{"compound": "tetragonal Os4Al3Si", "space_group": "P4/mmm", "method": "PET-OMat-S (machine-learned potential)", "average volume per atom [Å^3/atom]": 13.5}
{"compound": "orthorhombic InGa3PBi3", "space_group": "Pmm2", "method": "HSE06 hybrid DFT", "average volume per atom [Å^3/atom]": 30.2}
{"compound": "orthorhombic MgZnSe2", "space_group": "Pmma", "method": "PET-MAD-S 1.6 (machine-learned potential)", "average volume per atom [Å^3/atom]": 22.6}
{"compound": "AuGaS2", "space_group": "I-42m", "method": "r2SCAN+D3(BJ)", "average volume per atom [Å^3/atom]": 23.2}
{"compound": "tetragonal TaPO5", "space_group": "P4/nmm", "lab value": "TaPO5 (P21/c): volume = 14.08 Å³/atom (diffraction)", "method": "vdW-DF3-opt2", "average volume per atom [Å^3/atom]": 12.0}
{"compound": "Na2LiN9", "space_group": "C2/m", "method": "r2SCAN meta-GGA", "average volume per atom [Å^3/atom]": 12.9}
{"compound": "tetragonal Ba4PbO5", "space_group": "I4", "system": "(001) biaxial strain, ε = +3%", "method": "r2SCAN meta-GGA", "average volume per atom [Å^3/atom]": 21.4}
{"compound": "trigonal Hg4SSe2Te", "space_group": "P3m1", "method": "DFT-LDA", "average volume per atom [Å^3/atom]": 28.4}
{"compound": "tetragonal CaCuPtSi2", "space_group": "I-4m2", "system": "(001) biaxial strain, ε = -1.2%", "method": "vdW-DF3-opt1", "average volume per atom [Å^3/atom]": 16.4}
{"compound": "tetragonal Pt4Pd3Si", "space_group": "I4/mmm", "method": "r2SCAN meta-GGA", "average volume per atom [Å^3/atom]": 14.7}
{"compound": "GaAl2P3", "space_group": "Imm2", "method": "AM05", "average volume per atom [Å^3/atom]": 20.5}
{"compound": "In6PSb5", "space_group": "C222", "system": "at 1.5 GPa", "method": "r2SCAN meta-GGA", "average volume per atom [Å^3/atom]": 32.5}
{"compound": "monoclinic potassium trifluorostannate(II)", "space_group": "P2_1/m", "lab value": "KSnF3 (P-1): volume = 19.00 Å³/atom (293 K, diffraction)", "method": "r2SCAN meta-GGA", "average volume per atom [Å^3/atom]": 19.7}
{"compound": "Sr2HgAs2", "space_group": "Cmc21", "method": "PET-MAD-S 1.6 (machine-learned potential)", "average volume per atom [Å^3/atom]": 28.9}
{"compound": "rhombohedral CdMg3Se4", "space_group": "R-3m", "method": "r2SCAN+rVV10+SOC", "average volume per atom [Å^3/atom]": 20.9}
{"compound": "tetragonal TaMo4", "space_group": "I4/m", "system": "(001) biaxial strain, ε = +3.6%", "method": "DFT (PBEsol)", "average volume per atom [Å^3/atom]": 16.5}